DFT results

PBEsol predicts that tetragonal PbS (P4_2/mmc, tetragonal) has a theoretical band gap of 0.00 eV. Measurements on PbS (Fm-3m) find a band gap of 0.39 eV (300 K).
PBEsol predicts that rock-salt LaSb (Fm-3m, cubic) (remark: doubtful) has an electronic DOS in a window of about ±0.2 eV centered on the Fermi energy of 0.156 states/eV per atom and a directionally averaged bare plasma frequency of 1.622 eV.
PBEsol predicts that B2 RuAl (Pm-3m) has a lattice constant a of 2.976 Å, a ρ of 8.068 g/cm³, a mean nearest-neighbor separation of 2.577 Å and an avg. distance from Al to its 8 NNs of 2.577 Å. Experiment gives it a = 2.992 Å (diffraction) and a density of 7.95 g/cm³ (B2).
PET-OMAD-S (machine-learned potential) gives cubic Ge3Hf4Ni4Sn (P-43m, cubic) a mean atomic volume of 16.8 Å³/atom.
PBEsol predicts that cubic Ga3Li (Pm-3m, cubic) has an elastic constant C44 of 20.18 GPa, a Poisson's ratio (Voigt–Reuss–Hill average) of 0.314, a speed of sound (longitudinal, polycrystalline) of 3.896 km s⁻¹, a transverse wave speed cT in a polycrystalline solid of 2.031 km s⁻¹ and a θD from elastic constants of 268.9 K.
PBE+D3(BJ) gives hexagonal close-packed Sn a ρλ along the c-axis of 6.664 10⁻¹⁶ Ω m² and a relative energy ΔE (β-Sn structure = 0) of 16.36 meV/atom.
LDA gives tetragonal NRuTa (P4/nmm, tetragonal) a mean atomic volume of 11.5 Å³/atom.
PBEsol gives tetragonal AlTi (I4_1/amd, tetragonal) a mean atomic volume of 15.9 Å³/atom.
PET-OMAD-S (machine-learned potential) predicts that tetragonal AgLaSb2 (P4/nmm, tetragonal) has a K0 of 66 GPa. When AgLaSb2 (P4/nmm) is measured, the bulk modulus is 67.5 GPa (tetragonal ZrCuSiAs-type, powder, 300 K, synchrotron XRD under pressure).
r2SCAN gives B2 CuPd (Pm-3m, cubic) (remark: without LO-TO splitting) a highest optical phonon frequency at Γ of 213 cm^-1.
PBEsol predicts that trigonal CSi (P3m1, trigonal) (biaxial ε∥ = -1.5%, (0001) plane) has a mean atomic volume of 10.4 Å³/atom. As measured, unstrained CSi (24-layer polytype, R3m) has a volume of 10.37 Å³/atom (diffraction).
PBEsol gives rock-salt CTi (at 12 gigapascals) a Poisson's ratio (Voigt–Reuss–Hill average) of 0.229, a speed of sound (longitudinal, polycrystalline) of 10.65 km s⁻¹, a transverse wave speed cT in a polycrystalline solid of 6.311 km s⁻¹ and a θD from elastic constants of 983.0 K. As measured, CTi (Fm-3m) at ambient pressure has a Poisson's ratio of 0.19, a longitudinal speed of sound of 10.03 km/s (298 K), a transverse speed of sound of 6.1 km/s (ceramic, 96% dense, pulse-echo ultrasonic) and a Debye temperature of 940 K (from elastic constants, per gram-atom basis, average or preferred value).